Simulation summary

## marcasite chromium diantimonide
r²SCAN results
V/N: 23.4 A^3/atom
measured: volume = 22.59 Å³/atom (diffraction)

## Sr₂Ca₂Sb₂O (space group No. 139)
diffusion Monte Carlo on cohesion (with LDA's fixed nodes, against r2SCAN) results
cohesive energy correction ΔE_coh from diffusion quantum Monte Carlo: -0.15 eV atom⁻¹